Simulation summary

Pd-Pt-Zn compound Pd5PtZn4 (P4/mmm) / r2SCAN meta-GGA / unscreened free-electron (Drude) plasma energy 6.13 eV / localised surface plasmon Q factor (−ε1/ε2) for 633 nm light 0.56 / αs (opaque sample) 32 % / daylight transmittance of a 10 nm film 31 % / hyperbolic window width 0.00 eV / average interband contribution to Im(ε) in the 800–2500 nm range 34
Rh-Cu-Zn-In compound RhCuZnIn (F-43m) / r2SCAN meta-GGA / mean Bader charge on rhodium atoms -0.81 e / mean Bader charge on copper atoms -0.04 e / mean Bader charge on zinc atoms 0.33 e / mean Bader charge on indium atoms 0.52 e
RbMgSbS3 (P2_1/m) / HSE06 hybrid DFT / calculated minimum direct band gap 2.59 eV / bandgap calculated with spin–orbit coupling (SOC) 2.33 eV / calculated minimum direct band gap with spin-orbit coupling 2.53 eV
BaMg2F8 (C2/m) / r2SCAN shifted to the HSE06 gap / static refractive index n(0) 1.51 / ion-clamped dielectric constant 2.28 / 589 nm refractive index 1.53 / long-wavelength refractive-index anisotropy 0.179 / birefringence Δn at 589 nm 0.204 / Abbe value 36
calcium bismuth chromium oxide CaBiCrO5 (Pbca) / r2SCAN+U / Cr magnetic moment 0.78 μ_B
titanium antimonide Ti5Sb3 (Pnma) / r2SCAN meta-GGA / enthalpy of formation -0.56 eV/atom
Ca3Au4Zn7 (C2/m) / r2SCAN meta-GGA / hyperbolic window width 0.00 eV / average interband contribution to Im(ε) in the 800–2500 nm range 51
LaPdBi (F-43m) / r2SCAN+rVV10 / ΔE(VB1–VB2) 0.00 eV
Ba3Sc2O5I2 (I4/mmm) / r2SCAN+rVV10 / magnitude of e²qQ/h at the I site 184 MHz / highest NQR transition frequency for I 55.1 MHz
potassium ytterbium fluoride KYb2F7 (Cmmm) / r2SCAN meta-GGA / volume 16.3 Å3/atom; vs measured: KYb2F7 (P2): volume 15.93 Å³/atom (diffraction)
potassium sodium copper bromide KNaCuBr3 (P2_1/m) / r2SCAN+rVV10 / enthalpy of formation -1.35 eV/atom
Cu6NiGeS8 (F-43m) / r2SCAN meta-GGA / principal component of the electric field gradient at the copper site -1.13 ×10²¹ V/m² / asymmetry parameter of the electric field gradient at Cu 0.19 / magnitude of e²qQ/h at the Cu site 6.01 MHz / highest NQR transition frequency for Cu 3.02 MHz / principal component of the electric field gradient at the nickel site 0.00 ×10²¹ V/m² / principal component of the electric field gradient at the germanium site 0.00 ×10²¹ V/m²
Ca2MgAsN (P4/mmm) / r2SCAN meta-GGA / L* value 60 / CIE 1976 a* coordinate 1 / CIE 1976 b* coordinate -6 / metric chroma C*ab 6
Ti-Rh-Al compound TiRh2Al8 (Immm) / r2SCAN meta-GGA / L* value 75 / CIE 1976 a* coordinate 4 / CIE 1976 b* coordinate 0.00 / metric chroma C*ab 4
Li2Sr8B20O36(B2O5)(OH)2 (P-1) / r2SCAN + spin-orbit coupling / valence-band spin splitting 0.00 meV / valence-band spin-splitting coefficient α 0.00 eV Å / conduction band spin-splitting energy 0.00 meV / spin-splitting coefficient αCB 0.00 eV Å
silver beryllium fluoride Ag2Be2F7 (C2/m) / HSE06 hybrid DFT / calculated minimum direct band gap 0.74 eV